Simulation summary

With LDA, we obtain for Cu2HgSiSe4 (I-42m) an atomic volume of 21 Å3/atom.
Calculations on Pd2PTe3 (P-3m1) with TM yield a formation energy from the elements of -0.2 eV per atom.
Calculations on AlNaSi (P4/nmm, tetragonal) ((001) plane strained biaxially by -1%) with PBEsol (remark: without LO-TO splitting) yield a highest Γ-point phonon frequency of 407 cm⁻¹.
With MACE-MPA-0 (machine-learned potential), we obtain for InNi2PdSb (P3m1, trigonal) ((0001) plane strained biaxially by +2%) an atomic volume of 17 Å3/atom.
Calculations on Ag4Pt5 (I4/m, tetragonal) with r2SCAN yield an atomic volume of 16 Å3/atom.
With LDA, we obtain for AgBr6CuIr (R3, rhombohedral) ((0001) plane strained biaxially by +1.2%) (remark: doubtful: the smearing may have much effect on the result) a degree of spin polarisation around EF of -17.23 % and a highest spin magnetic moment among all atomic sites of 0.180 Bohr magnetons.
With HSE06, we obtain for ordered Ga2.5Al0.5NSb2 (P3m1, trigonal) (lattice fixed to that of Ga5AlN2As4) a calculated band gap of 0.0 eV.
Calculations on C20H10N4O2 (P-1) (at 2 GPa) with r2SCAN+D3(BJ) yield an orientationally averaged effective hole mass (harmonic average) of 2.606 m_0.
With PBEsol, we obtain for Hg3Se4Te2Zn3 (P3m1, trigonal) ((0001) plane strained biaxially by +2%) an atomic volume of 28 Å3/atom.
Calculations on ordered Ge0.875Si0.125 (P-4m2, tetragonal) (-1% strain applied along the [100] axis) with PET-OMAD-S (machine-learned potential) yield a total energy per atom referenced to zero strain of 0.763 meV/atom and a uniaxial stress σ (positive in tension) of -1.107 GPa.
With r2SCAN+D3(BJ), we obtain for GaO4Ta (Immm, orthorhombic) a calculated band gap of 2.7 eV. When GaO4Ta (P2/c) is measured, the band gap is 4.61 eV (powder, diffuse reflectance).
With HSE06, we obtain for Cu3Pt4Sn (I4/mmm, tetragonal) a formation energy from the elements of -0.4 eV per atom.
Calculations on Cr2Mo8Ta (C2/m, monoclinic) with r2SCAN+rVV10 yield an atomic volume of 15 Å3/atom.
With SevenNet-0 (machine-learned potential), we obtain for AgCaMg2Si (I4mm, tetragonal) a compression modulus of 44 GPa.
Calculations on CuPt3Sn6 (R-3m, rhombohedral) with PET-OMat-S (machine-learned potential) yield an arithmetic mean of the Voigt and Reuss shear moduli of 24.71 GPa, a VRH Young's modulus of 67.77 GPa, an elastic constant C11 of 112.9 GPa, an elastic constant C12 of 74.13 GPa, an elastic constant C13 of 68.85 GPa and an elastic constant C33 of 142.2 GPa.
Calculations on AsTaO4 (Cmc21) with PBEsol (remark: doubtful) yield an orientationally averaged effective hole mass (harmonic average) of 1.775 m_0.
With r2SCAN, we obtain for Au4In3Sn3Sb2 (R3m) (+1% biaxial strain in the (0001) plane) a (0001) out-of-plane strain of -1.724 %.
Calculations on C4H12F4O2Se2Sn2 (P-1) (at 8 GPa) with r2SCAN+D3(BJ)-ATM yield a calculated band gap of 3.7 eV.
With rev-vdW-DF2, we obtain for CClN (Pmmn, orthorhombic) an atomic volume of 19 Å3/atom. In experiments on it, the volume is 21.63 Å³/atom (diffraction).
With r2SCAN, we obtain for L12 Fe3Al (Pm-3m) a net spin moment of 1.8 μ_B/atom. When Fe3Al (Fm-3m) is measured, the saturation moment per atom is 1.3 μB.
With SevenNet-l3i5 (machine-learned potential), we obtain for AuNb6Ni (Pm-3, cubic) a formation energy from the elements of 0.0 eV per atom.
With r2SCAN, we obtain for MnIr2Ge (Fm-3m) an atomic volume of 14 Å3/atom.
With HSE06, we obtain for Ru3V (P63/mmc, hexagonal) (+5.4% shear, axes [0001] and [11-20]) an electronic density of states near the Fermi level (within about 0.2 eV) of 0.953 states/eV per atom.
Calculations on CuGaSe2 (Ibam, orthorhombic) with rev-vdW-DF2 yield an electron effective mass m* of 0.43 m_0.